Simulation summary

At the GGA-PBEsol level, Ba2CaB2S6 (C2/m) shows a V/N of 23 Å^3/atom. According to HISS+SOC, the (11-20) surface of Ga5N2P2Sb (R3m) (5.5 Å film) (remark: doubtful: this k-mesh is coarse for a metal) has an electron affinity (EA) of 4.2 eV. At the GGA-PBEsol level, Sn substituting for Se in zinc-blende HgSe (F-43m) (6.25% Sn) (remark: doubtful: the moment doesn't fit the electron count, so bands are partly filled on this k-mesh) shows a net μ_spin per cell of 0.962 Bohr magnetons and a largest local magnetic moment (spin contribution) of 0.120 Bohr magnetons. According to rev-vdW-DF2, rhombohedral Hf₂TaSe₆ (R3̄) has a DOS near EF (about ±0.4 eV) of 0.384 states/eV per atom. According to HSE, a 2D form of monoclinic CoTeI (C2/m) (1L) has a calculated electronic band gap of 1.5 eV. At the GGA-PBEsol level, Rb substituting for Cs in CsFeF4 (Pbcm) (1 in 4) (remark: not the ground state) shows a substitution energy E_sub of 0.1 eV. According to vdW-DF3-opt1, selenium incorporated on the oxygen sublattice in layered LiNbO₂ (x_Se = 2.78%) has a calculated widest DOS gap near the Fermi level EF of 1.609 eV and a calculated energy gap between occupied and unoccupied states of 1.609 eV. At the GGA-PBEsol level, monoclinic Sr₄Mg₃Zn₂(110) (C2/m) (thickness t = 8.5 Å) shows a DOS near EF (about ±0.2 eV) of 0.983 states/eV per atom. According to PET-OMat-S (machine-learned potential), Nb substituting for Sc (12-fold site) in Sc6Sn2Si (P31m) (1 in 18) has a substitution energy E_sub of 0.4 eV. According to HSE, indium incorporated on the thallium sublattice in rhombohedral Tl₃TaS₃Se (R3m) (1-in-12 replacement) has a cell length a of 10.99 angstrom, a lattice constant c of 7.023 angstrom and a relative change in volume per atom of 0.311 %. According to MACE-MPA-0 (machine-learned potential), hafnium incorporated on the zirconium sublattice in tetragonal Zr₄NbC₄ (I4/m) (1-in-16 replacement) has a substitution energy E_sub of -0.2 eV. At the r²SCAN level, tetragonal Cs₂PdHgCl₆ (I4/mmm) shows a V/N of 30 Å^3/atom. When it is measured, the volume is 30.03 Å³/atom (diffraction). At the MACE-MPA-0 (machine-learned potential) level, a neutral phosphorus antisite on the aluminum site (next to 2 P and 2 Sb) in monoclinic In₂AlPSb₂ (Cm) (36-atom cell, chemical potentials of the pure elements) shows an E_form of 1.6 eV. At the WC level, F substituting for C in tetragonal YC2 (I4/mmm) (1 in 16) shows a DOS near EF (about ±0.4 eV) of 0.245 states/eV per atom. According to r²SCAN, a neutral missing zirconium atom (site 4 of 4) in tetragonal ScZr₉Al₂ (P4/mmm) (24-atom cell, chemical potentials of the pure elements) has an E_form of 2.3 eV. At the LDA level, orthorhombic CsHg₂GaSe₄(001) (I222) (thickness t = 13.7 Å) shows an electron affinity (EA) of 3.7 eV.